DFT results

Ni3AuCu2 [P6/mmm, #191] / DFT (r2SCAN) / volume: 13.9 Å³ per atom
NbIr [P4/mmm] / HSE12s / volume: 15.5 Å³ per atom; vs measured: volume 15.68 Å³/atom (diffraction)
CaTaNO2 [I4/mcm, #140] / DFT (LDA) / volume: 11.7 Å³ per atom
Pt4NiCu5 [P4/mmm, #123] / EAM (force field) (remark: doubtful: it relaxed to a cell whose proportions differ from the given one's by over 8%) / volume: 12.5 Å³ per atom
Ag3CuSn2 [Amm2, #38] / DFT (PBEsol) / volume: 18.2 Å³ per atom
Pb3Sn3S4Se2 [P3m1, #156], -3% uniaxial strain parallel to [11-20] / DFT (PBEsol) / volume: 25.2 Å³ per atom
HfZrMoTiO8 [P222, #16], -0.8% uniaxial strain parallel to [010] / DFT (PBEsol) / volume: 10.4 Å³ per atom
C10H12P2O4 [P-1, #2], 2 GPa / HSE06+D3 / volume: 9.4 Å³ per atom
CSe2 [P42/mnm] / PET-OMAD-S+D3(BJ) (machine-learned potential) (remark: doubtful: it relaxed to a cell whose proportions differ from the given one's by over 8%) / volume: 26.1 Å³ per atom
C12Cl8N4S2 [C2/m, #12] / HSE06+D3 / volume: 17.8 Å³ per atom
BaSr3Pb4Bi4S2 [Amm2, #38] / SevenNet-l3i5 (machine-learned potential) / volume: 38.2 Å³ per atom
Nb2TaVGe2 [Immm, #71] / DFT (PBEsol) / volume: 15.9 Å³ per atom
AgSn2Se3 [Immm] / SevenNet-0 (machine-learned potential) / volume: 25.1 Å³ per atom
MgHg2Zn3Te6 [P3m1] / SevenNet-l3i5 (machine-learned potential) / volume: 32.9 Å³ per atom
Ni3Al5 [C2/m], -3% biaxial strain in the (001) plane / PET-OMat-S (machine-learned potential) / volume: 13.0 Å³ per atom
CsMg3ZnPAs2 [Pmm2, #25] / MACE-MPA-0+D3(BJ) (machine-learned potential) / volume: 24.0 Å³ per atom
Ta3AgAu2Zn6 [Cmmm, #65] / PET-OMat-S (machine-learned potential) / volume: 16.1 Å³ per atom
LiYO2 [P4/nmm, #129] / r2SCAN+D3(BJ) / volume: 12.2 Å³ per atom; vs measured: LiYO2 (P21/c): volume 12.87 Å³/atom (diffraction)
Ti6MoFe [I4/mmm] / DFT (r2SCAN) / volume: 15.8 Å³ per atom
CoAu3Cu [C2/c, #15] / DFT (PBEsol) (remark: not the ground state) / volume: 14.7 Å³ per atom
Cu3IrIn8 [Pm-3m], at 4.5 GPa / SevenNet-0 (machine-learned potential) / volume: 20.7 Å³ per atom
Ga4Al3P4As3 [Imm2, #44] / PET-OMat-S (machine-learned potential) / volume: 22.0 Å³ per atom
Co5CuAl4 [P4/mmm, #123], 10 GPa / vdW-DF2 / volume: 11.4 Å³ per atom
Lu2S2Te [P-3m1, #164] / DFT (PBEsol) / volume: 24.4 Å³ per atom